Benchmark for Bi12GeO20 (I23)

Shear modulus: expt.: 34.95 GPa (cubic, single crystal, 295 K, Hill average of single-crystal constants, adiabatic, resonance) | calculated: r2SCAN+rVV10 36.8 GPa; LDA 37.8 GPa; r2SCAN 33 GPa; revTPSS 33.8 GPa; HSE06 28.9 GPa; vdW-DF-cx 35.4 GPa; PBEsol 33.8 GPa; rVV10 32.3 GPa; MS2 33.8 GPa; vdW-DF3-opt2 33.8 GPa; r2SCAN0 32.9 GPa; PBE0 29.7 GPa; PBE 27.4 GPa; BLYP 19.8 GPa
Static dielectric constant: expt.: 38.6 (for longitudinal-wave transducer element); 38.7 (single crystal, 300 K, clamped (constant strain)); 40 | calculated: HSE06 44.4; PBE0 43.1; PBE 41.2; r2SCANh 38.6; HSEsol 35.3; revPBE 60.3; LDA 31.6; revPBE+D3 32.6; HSE06+D3 32; PBEsol 33.9; PBE+D3 33.5; r2SCAN 37.5; r2SCAN+D4 35; B3LYP 67.9
Poisson's ratio: expt.: 0.28; 0.216 (cubic, single crystal, 295 K, Hill average of single-crystal constants, adiabatic, resonance) | calculated: PBEsol 0.265; LDA 0.27; r2SCAN+rVV10 0.272; AM05 0.258; r2SCAN 0.27; r2SCANh 0.279; vdW-DF-cx 0.265; optB86b-vdW 0.266; r2SCAN+D3 0.27; BEEF-vdW 0.262; PBE 0.267; LAK 0.274; HSE06 0.283; PBE0 0.281
C11: expt.: 128 GPa (single crystal, constant electric field); 125 GPa (cubic, single crystal, 298 K); 128.48 GPa (single crystal, 300 K) | calculated: PBE 103 GPa; vdW-DF-cx 131 GPa; r2SCAN 128 GPa; HSE06 119 GPa; PBE+D3 122 GPa; MS2 125 GPa; HSEsol 137 GPa; LDA 141 GPa; revPBE 86.3 GPa; PBEsol 124 GPa; PBE0 121 GPa; BLYP 83.4 GPa; r2SCANh 131 GPa; rVV10 120 GPa